First-principles data

Compound  Space group  System  Method  Result  experimental value
CoPt₂NiSi₄  No. 6  -  MACE-MPA-0 (machine-learned potential)  G_Hill 79.06 GPa; aggregate Young's modulus Y (VRH) 206.3 GPa; Poisson's ratio (Voigt–Reuss–Hill average) 0.305; longitudinal acoustic velocity (polycrystalline average) 5.446 km s⁻¹; polycrystalline transverse sound velocity 2.886 km s⁻¹; Debye temperature derived from elastic moduli 402.7 K  -
FePtNi₂  No. 25  -  GGA-PBE  distance from Fe to its farthest first-shell neighbor 2.717 Å  -
NiAs-type nickel(II) telluride  -  -  GGA-PBE  calculated band gap 0.0 eV  -
YNbCS  R3m  -  PET-OMat-S (machine-learned potential)  G_Hill 80.67 GPa; aggregate Young's modulus Y (VRH) 202.8 GPa; single-crystal elastic constant C11 246.1 GPa; single-crystal elastic constant C12 72.93 GPa; single-crystal elastic constant C13 95.30 GPa; single-crystal elastic constant C33 234.6 GPa  -
ordered Sn₁.₅Ge₀.₅C  No. 186  (0001)-plane biaxial strain: -0.75%  optB88-vdW  density of electronic states g(E) within roughly 0.4 eV on either side of the Fermi level 0.222 states/eV per atom  -
Sc₃PO₇  No. 160  -  r2SCAN+rVV10  electron effective mass 6.63 m_0  -
BC8 germanium  -  -  GGA-PBE  longitudinal acoustic velocity (polycrystalline average) 4.466 km s⁻¹; polycrystalline transverse sound velocity 2.646 km s⁻¹; Debye temperature derived from elastic moduli 311.3 K  Ge (Fd-3m): longitudinal speed of sound 5400 m/s, or 5.4 km/s, transverse speed of sound 3.1 km/s (293 K), Debye temperature 374 K (compiled low-temperature limit)
CdI2-type nickel ditelluride  -  +2% (0001) biaxial strain, out-of-plane dimension fixed  PBE+D3(BJ)  average distance from each atom to its closest neighbor 2.603 Å; minimum first-shell distance around Te 2.603 Å; distance from Te to its farthest first-shell neighbor 2.603 Å  -